Crystal	Symmetry	Case	experiment	Functional	Remark	Result
Ba<sub>3</sub>O<sub>2</sub>S	I4/mmm	-	-	LDA	-	formation energy -2.63 eV per atom
Ga<sub>3</sub>PAs<sub>2</sub>	Imm2	-	-	WC	-	volume 22.2 Å³ per atom
ordered Hf<sub>0.5</sub>Zr<sub>0.5</sub>NiSi<sub>2</sub>	Pm	-1.5% isotropic strain within the (001) plane	-	LDA	-	density of states within about 0.2 eV of the Fermi level 0.254 states/eV per atom; energy relative to the unstrained cell 5.230 meV/atom; mean in-plane stress, positive in tension -4.223 GPa
ordered MgGe<sub>0.5</sub>Si<sub>0.5</sub>N<sub>2</sub>	Pc	-	-	GGA-PBEsol	-	lattice constant a 5.084 Å; lattice constant b 6.551 Å; lattice constant c 5.380 Å; density 3.806 g/cm³; mean distance to the nearest neighbour 1.859 Å; β of the conventional cell 90.04 °
CoAuNi2Ge4	Pm	-	-	r²SCAN	doubtful: it includes the strain energy of another functional's geometry	formation energy -0.10 eV per atom
W<sub>4</sub>Cr	R-3m	-	-	GGA-PBE	-	volume 15.3 Å³ per atom
Ag5AuIn2	C222	+1.6% uniaxial strain along [010], other dimensions held	-	GGA-PBEsol	-	uniaxial stress, positive in tension 2.076 GPa
AgInAsCl	R3m	-	-	MACE-MPA-0 (machine-learned potential)	-	elastic constant C44 7.48 GPa
CsTlAs2F12	P-1	-3.6% biaxial strain in the (001) plane, other dimensions held	-	HSE06@PBE	-	calculated smallest direct gap 6.199 eV
ordered Ge<sub>0.5</sub>Si<sub>0.5</sub>O<sub>2</sub>	C2	-1.5% [001] uniaxial strain	-	LDA	-	calculated smallest direct gap 4.049 eV
Mg<sub>10</sub>Al<sub>3</sub>Tl	Cm	-	-	GGA-PBE	-	volume 22.0 Å³ per atom
Ca<sub>2</sub>Si<sub>3</sub>C	R32	-1.2% [1-100] uniaxial strain	-	PET-MAD-S 1.6 (machine-learned potential)	-	energy relative to the unstrained cell 0.649 meV/atom; uniaxial stress, positive in tension -1.026 GPa
Hf3S2Se3Te	P3m1	-1.2% biaxial strain in the (0001) plane	-	rev-vdW-DF2	-	volume 24.2 Å³ per atom
ordered Ba<sub>0.8</sub>Ca<sub>0.2</sub>SnO<sub>3</sub>	P4/mmm	-	-	MACE-MPA-0 (machine-learned potential)	-	elastic constant C44 75.62 GPa; Poisson's ratio (Hill average) 0.251; longitudinal speed of sound in a polycrystal 6.116 km/s; transverse speed of sound in a polycrystal 3.527 km/s; elastic Debye temperature 479.2 K
NbW<sub>2</sub>MoSe<sub>8</sub>	Imm2	under 4.5 GPa pressure	-	LDA	doubtful	density of states within about 0.4 eV of the Fermi level 0.265 states/eV per atom
ordered Ga<sub>0.5</sub>Al<sub>0.5</sub>P	P3m1	P3m1 atomic arrangement with 25% mixed pairs	-	PBE+D3(BJ)	doubtful: it includes the strain energy of another functional's geometry	energy relative to the P3m1 order with 38% unlike pairs -0.646 meV/atom
Pt<sub>2</sub>NiGe<sub>2</sub>	Amm2	+1% [100] uniaxial strain	-	GGA-PBE	-	density of states within about 0.2 eV of the Fermi level 0.430 states/eV per atom; energy relative to the unstrained cell 0.512 meV/atom; uniaxial stress, positive in tension 1.018 GPa
Ga<sub>2</sub>MnSi	Fm-3m	-	-	PET-OMat-S (machine-learned potential)	not the ground state	volume 16.4 Å³ per atom
SnSi5C4Ge2	Cm	+2.25% biaxial strain in the (010) plane, other dimensions held	-	r²SCAN	-	density of states within about 0.4 eV of the Fermi level 0.087 states/eV per atom; mean in-plane stress, positive in tension 7.374 GPa
ordered In<sub>0.5</sub>Al<sub>0.5</sub>Sb	P-4m2	-2.25% equibiaxial strain in (001), other strain components zero	-	GGA-PBE	-	mean distance to the nearest neighbour 2.707 Å; shortest distance from Al to its first shell of neighbours 2.674 Å; longest distance from Al to its first shell of neighbours 2.674 Å
ordered Hf<sub>0.5</sub>Ti<sub>0.5</sub>O<sub>2</sub>	I-4m2	-1% isotropic strain within the (001) plane	-	PBE+U	-	volume 13.1 Å³ per atom
WTi<sub>2</sub>VO<sub>8</sub>	C2/m	+1% isotropic strain within the (010) plane	-	PW91	-	density of states within about 0.4 eV of the Fermi level 0.502 states/eV per atom; spin polarisation near the Fermi level 45.14 %; largest spin moment on one atom 1.756 μB
Tl<sub>3</sub>AsSe<sub>3</sub>	R3m	+2% isotropic strain within the (10-10) plane	unstrained Tl3AsSe3 (R3m): band gap = 1.3 eV	GW (G0W0 from PBE)	-	calculated band gap 1.48 eV
Sc<sub>2</sub>SiO<sub>5</sub>	Cmc2<sub>1</sub>	-	-	GGA-PBE	-	calculated band gap 3.88 eV
Ga<sub>2</sub>S<sub>3</sub>	R-3c	lattice fixed to that of In<sub>2</sub>S<sub>3</sub>	-	GGA-PBE	-	mean distance to the nearest neighbour 2.634 Å; mean distance from the Ga site to its 6 nearest neighbours 2.643 Å
CrMoN<sub>2</sub>	P6<sub>3</sub>/mmc	+2.4% isotropic strain within the (0001) plane	-	GGA-PBEsol	-	density of states within about 0.2 eV of the Fermi level 0.647 states/eV per atom; energy relative to the unstrained cell 20.96 meV/atom; mean in-plane stress, positive in tension 15.53 GPa
monoclinic HfWMo₂N₄	P2/m, no. 10	P = 2 GPa	-	GGA-PBE	-	density of states within about 0.2 eV of the Fermi level 0.449 states/eV per atom
RbLiMgF4	P4/mmm	at 8 GPa	-	GGA-PBE	-	hole mass (harmonic mean over directions) 2.342 m_e
MgSnAs<sub>2</sub>	R3m	-	-	r2SCAN+D3(BJ)	-	calculated band gap 0.00 eV
HfNb3O8	Immm	-1% biaxial strain in the (001) plane	-	GGA-PBE	-	density of states within about 0.4 eV of the Fermi level 0.525 states/eV per atom; energy relative to the unstrained cell 3.904 meV/atom; mean in-plane stress, positive in tension -5.252 GPa
ZrGeO4	I-4m2	-	ZrGeO4 (I41/a): highest zone-centre phonon = 802 cm⁻¹ (powder, Raman spectroscopy)	LDA	without LO-TO splitting	highest zone-center phonon 739 cm⁻¹
ordered TiSi<sub>0.5</sub>Ge<sub>0.5</sub>O<sub>4</sub>	Imm2	-3% isotropic strain within the (001) plane	-	GW (G0W0 from PBE)	-	calculated smallest direct gap 3.215 eV